First-principles data

crystal, symmetry, system, theory, average volume per atom [Å3/atom], expt.
ZrTaTe4, P-3m1, +0.75% uniaxial strain along [11-20], DFT (LDA), 26, -
Mg2ZnO3, I4/mmm, -, DFT (LDA), 9, -
Pt5InP, P4/mmm, -, DFT (PBE), 16, -
HfO2, P3121, -, revPBE, 25, HfO2 (P21/c): volume = 11.53 Å³/atom (diffraction)
RbSnBr3, Pm-3m, at 2 GPa, DFT (r2SCAN), 36, -
MgZnO2, P4mm, -1.5% uniaxial strain along [001], rigid-ion Morse (force field), 9, -
Pb2ZnTe3, I-4m2, -, DFT (PBEsol), 39, -
Laves phase RbBi2, -, -, SevenNet-l3i5 (machine-learned potential), 38, -
Ga4Cl7, R-3m, -, DFT (r2SCAN), 27, -
Sr3NbZr2O9, P4/mmm, -, SevenNet-l3i5 (machine-learned potential), 14, -
In2Ga2As3Bi, P3m1, -, GFN1-xTB (tight binding), 28, -
Pt4Bi7Sb, R3, -1.6% biaxial strain in the (0001) plane, PET-OMat-S (machine-learned potential), 26, -
TiO2, P3221, -0.8% biaxial strain in the (0001) plane, GFN1-xTB (tight binding), 17, unstrained TiO2 (P42/mnm): volume = 10.40 Å³/atom (diffraction)
NdS, Fm-3m, +2.4% uniaxial strain along [001], DFT (PBE), 25, unstrained NdS (Fm-3m): volume = 23.16 Å³/atom (diffraction)
Pb3HfTi2O9, Cmmm, at 8 GPa, BLYP, 13, -
ZnTe, P6422, -, DFT (PBEsol), 25, ZnTe (F-43m): volume = 28.22 Å³/atom (diffraction)